V2B2As (space group Cmmm) by PBE -> net moment 0.00 μB/atom
rutile TiO2 (space group P42/mnm) by HSE06+D3 -> net moment 0.00 μB/atom
YMgAsSe (space group R3m, No. 160) by HSE06 -> net moment 0.00 μB/atom
Mg3TeSe2 (space group Imm2) by r2SCAN+rVV10 -> net moment 0.00 μB/atom
intermetallic Pb3Bi (space group P-6m2, No. 187) by r2SCAN -> net moment 0.00 μB/atom
lanthanum osmium nitride (LaOsN3) (space group R-3c, No. 167) by r2SCAN -> net moment 0.00 μB/atom
intermetallic CrRhPt2 (space group P4/mmm, No. 123) by r2SCAN (remark: the magnetic order is undecided) -> net moment 0.59 μB/atom
intermetallic PaPtGa (space group Pnma, No. 62) by r2SCAN (remark: the magnetic order is undecided) -> net moment 0.00 μB/atom
Li2SiF6 (space group P42/m, No. 84) by HSE06 -> net moment 0.00 μB/atom
barium magnesium phosphide (BaMg2P2) (space group P-3m1, No. 164) by HSEsol -> net moment 0.00 μB/atom
Al5C3N (space group P63mc, No. 186) by r2SCAN -> net moment 0.00 μB/atom
barium cobalt niobium oxide (Ba2CoNbO6) (space group R-3m, No. 166) by r2SCAN -> net moment 0.00 μB/atom
intermetallic ThNi4Hg (space group F-43m, No. 216) by r2SCAN -> net moment 0.00 μB/atom
Cs4TlIBr4 (space group P-1, No. 2) by PBE -> net moment 0.00 μB/atom
cesium chromium fluoride (Cs3Cr2F12) (space group R3m, No. 160) by PBEsol (remark: the magnetic order is undecided) -> net moment 0.18 μB/atom
sodium hafnium oxide (Na2HfO3) (space group Immm, No. 71) by HSE06 -> net moment 0.00 μB/atom
Ta3Mn3BeSi2 (space group P-62m) by r2SCAN -> net moment 0.89 μB/atom
intermetallic Nb5Ir3 (space group P63/mcm, No. 193) by r2SCAN -> net moment 0.00 μB/atom
strontium cobalt oxide (SrCo3O6) (space group C2/m, No. 12) by r2SCAN (remark: the magnetic order is undecided) -> net moment 0.00 μB/atom
magnesium iron iridium sulfide (MgFeIrS4) (space group Imma, No. 74) by r2SCAN -> net moment 0.00 μB/atom
BaMg2N2 (space group P-3m1) by r2SCAN -> net moment 0.00 μB/atom
thallium barium iodide (TlBaI3) (space group Pnma, No. 62) by r2SCAN+rVV10 -> net moment 0.00 μB/atom
thorium selenide (ThSe2) (space group Pnma, No. 62) by HSEsol -> net moment 0.00 μB/atom
cesium barium lutetium iodide (CsBaLuI6) (space group P-31c, No. 163) by PBE -> net moment 0.00 μB/atom
potassium cobalt oxide (KCoO2) (space group P41212, No. 92) by r2SCAN+rVV10 -> net moment 0.00 μB/atom
hafnium molybdenum nitride (HfMo2N) (space group P4/nmm, No. 129) by r2SCAN -> net moment 0.00 μB/atom
iron sulfide (Fe2S3) (space group C2/m, No. 12) by r2SCAN -> net moment 0.00 μB/atom
Fe2OF4 (space group P2/m) by PBE+U -> net moment 0.00 μB/atom
LiMn2BO6 (space group Fdd2, No. 43) by r2SCAN+U -> net moment 0.00 μB/atom
iron chloride (FeCl2) (space group P-6m2, No. 187) by r2SCAN+rVV10 -> net moment 0.00 μB/atom; vs experiment: FeCl2 (R-3m): saturation moment per atom 1.467 μB (single crystal, in a saturating field, 4.2 K, saturation magnetisation above the metamagnetic transition)
CaMn4O5 (space group R-3m) by r2SCAN+U -> net moment 0.00 μB/atom
tantalum boride (Ta4B7) (space group P-6m2, No. 187) by PBE -> net moment 0.00 μB/atom